Crystal  Space group  Case  measured  Functional  Volume [Å³/atom]
ZrMoSe4  P2/m  -  -  rev-vdW-DF2  22.0
Mg4HgTe5  R-3m  at 1 GPa  -  MACE-MPA-0 (machine-learned potential)  26.8
monoclinic Ta5Pd  C2/m  -  -  HISS  17.4
tetragonal NaAlTiSe4  I-4  -  -  GGA-PBEsol  28.2
tetragonal C2CdN2  P42/mnm  -  -  HSE06+D3  19.3
orthorhombic Ti5CrMn6  Immm  at 5 GPa  -  vdW-DF-C09  12.1
orthorhombic silver aluminate (AgAlO2)  Pna21  uniaxial [010] strain of +1.5%  unstrained AgAlO2 (Pna21): volume = 12.73 Å³/atom (diffraction)  GGA-PBEsol  12.7
rhombohedral Sc4Pd3In  R-3m  -  -  GGA-PBEsol  18.5
hexagonal Ti6Al3C2N  P6322  (0001) plane strained biaxially by -0.75%  -  PET-OMat-S (machine-learned potential)  13.6
orthorhombic gallium(III) oxide (Ga2O3)  Pnma  uniaxial [100] strain of +0.75%  unstrained Ga2O3 (C2/m): volume = 10.44 Å³/atom (273 K, diffraction)  rev-vdW-DF2  11.7
orthorhombic Sc4SbTe3  Pmm2  -  -  GGA-PBEsol  24.8
triclinic C36H32O4  P-1  at 2 GPa  C36H32O4 (P-1) at ambient pressure: volume = 9.75 Å³/atom (293 K, diffraction)  rVV10  8.2
cubic TaNi  Pm-3m  -  -  HISS  14.1
orthorhombic Ti3VO8  Immm  (100) plane strained biaxially by +1.5%  -  GGA-PBEsol  10.4
tetragonal In4GaN5  I4/m  uniaxial [100] strain of -0.8%  -  GGA-PBEsol  11.9
C26H18N4Ni  Cmc21  at 6 GPa  C26H18N4Ni (Cmc21) at ambient pressure: volume = 9.38 Å³/atom (150 K, diffraction)  DFT-LDA  7.1
monoclinic SnGe3O8  C2/m  uniaxial [100] strain of +2%  -  PET-OMAD-S+D3(BJ) (machine-learned potential)  10.0
tetragonal Sr4Zr3O10  I4/mmm  uniaxial [110] strain of +2%  -  GGA-PBEsol  14.7
triclinic C2H7ClN4O4S  P-1  -  volume = 11.04 Å³/atom (295 K, diffraction)  rVV10  10.4
D019 WIr3  P63/mmc  (11-20) plane strained biaxially by -0.8%  unstrained WIr3 (P63/mmc): volume = 14.35 Å³/atom (diffraction)  MACE-MPA-0 (machine-learned potential)  14.5
rhombohedral SbN9  R-3  at 1 GPa  -  rev-vdW-DF2  13.6
Pb4CdS2Te3  Cm  at 2 GPa  -  r²SCAN  29.3
Ga2Al4P3As3  Cm  -  -  GGA-PBEsol  21.6
trigonal WSn3S2Se6  P3m1  -  -  rev-vdW-DF2  24.1
LaSnAgN  Cmcm  -  -  GGA-PBEsol  19.3
trigonal Ni4In3Sn2Sb  P3m1  -  -  vdW-DF-C09  18.6
hexagonal palladium silicide (Pd2Si)  P-62m  (10-10) plane strained biaxially by +2%  unstrained Pd2Si (P-62m): volume = 13.94 Å³/atom (diffraction)  GGA-PBEsol  14.1
trigonal Au7Pt2  P-31m  -  -  SevenNet-l3i5 (machine-learned potential)  17.4
orthorhombic LaAuSbBi  Pmm2  uniaxial [001] strain of -3%  -  PET-OMAD-S (machine-learned potential)  25.9
tetragonal MgCd3Te4  I-42m  (110) plane strained biaxially by +0.75%  -  r²SCAN  35.1
monoclinic Pt2Pd5  C2/m  -  -  r²SCAN  15.0
tetragonal Sr4CaZn  P4/mmm  -  -  r²SCAN  44.5